Calculated properties

PbSnSSe (Pmm2) / DFT (r2SCAN) / calculated band-gap energy: 0.00 eV
ordered SnS0.5Se0.5 (Amm2), on the lattice of Pb2SSe / HSE03 / calculated band-gap energy: 0.94 eV
Ge3SnZr2O9 (Cmmm), at 12 GPa / r2SCAN+rVV10 / calculated band-gap energy: 1.95 eV
Nb2As3 (C2/m), on the lattice of W2As3 / rSCAN / calculated band-gap energy: 0.00 eV
magnesium metagermanate (Cm) / DFT-PBE (remark: doubtful: the gap is so narrow that the bands may be crossed or inverted) / calculated band-gap energy: 0.12 eV [experiment: MgGeO3 (Pbca): optical gap 5.68 eV (polycrystal, 295 K, diffuse reflectance)]
ordered Ga0.125Al0.875N (P3m1), at 3 GPa / PBE0@PBE / calculated band-gap energy: 5.48 eV
InSbS3 (C2/m), on the lattice of BiSbS3 / DFT (LDA) / calculated band-gap energy: 0.00 eV
GaAlO3 (R32), R32 order with 71% unlike pairs / DFT-PBE / calculated band-gap energy: 4.05 eV [experiment: GaAlO3 (alloy, R-3c): band gap 6.45 eV (film, XPS energy-loss onset)]
Hf3TiS3Se5 (P3m1), on the lattice of Hf3ZrS3Se5 / LAK / calculated band-gap energy: 0.39 eV
Ir5Sn7 (I4mm) / PW91 / calculated band-gap energy: 0.00 eV
SnSSe (P6_3mc), -1.5% biaxial strain in the (0001) plane / PBE0@PBE / calculated band-gap energy: 1.89 eV [experiment: SnSSe (alloy, P-3m1): band gap 1.59 eV (nanostructure, diffuse reflectance)]
Y3AlO6 (Cm), +1.5% shear strain between [100] and [010] / DFT-PBEsol / calculated band-gap energy: 3.20 eV
ordered MgS0.25Te0.75 (P-4m2), +1.5% biaxial strain in the (001) plane / WC / calculated band-gap energy: 2.01 eV
ordered Si0.5Ge0.5 (Cm), +2.4% uniaxial strain along [010], other dimensions held / DFT-PBEsol / calculated band-gap energy: 0.30 eV [experiment: Si0.5Ge0.5 (alloy, amorphous): optical gap 1.43 eV (film, hydrogenated a-Si,Ge:H, about 50 at.% Ge, magnetron sputtered, Tauc plot)]
In3PAsSb (Imm2), +0.75% biaxial strain in the (001) plane / DFT-PBE / calculated band-gap energy: 0.00 eV
In2GaYN4 (Pm), at 6 GPa / GW (G0W0@PBE) / calculated band-gap energy: 1.31 eV
ordered HgS0.75Se0.25 (P3m1) / hybrid DFT (HSE06) / calculated band-gap energy: 0.16 eV
InGa2B2N5 (I-4m2) / PBE0 / calculated band-gap energy: 3.67 eV
ordered Hf0.5Zr0.5Si (P2_1/m), +1% biaxial strain in the (001) plane / DFT (LDA) / calculated band-gap energy: 0.00 eV
Hf3C2 (P63/mmc) / LDA (VWN) / calculated band-gap energy: 0.00 eV
GaBP2 (P-4m2) / B3LYP / calculated band-gap energy: 1.68 eV
ScGaS3 (P3m1), at 0.5 GPa / GW (G0W0@PBEsol) / calculated band-gap energy: 2.44 eV
MoSeTe (R3m), +2.4% biaxial strain in the (0001) plane / HSE06@PBE / calculated band-gap energy: 0.86 eV
Li3SrAlTe4 (P-43m) / DFT (LDA) / calculated band-gap energy: 1.54 eV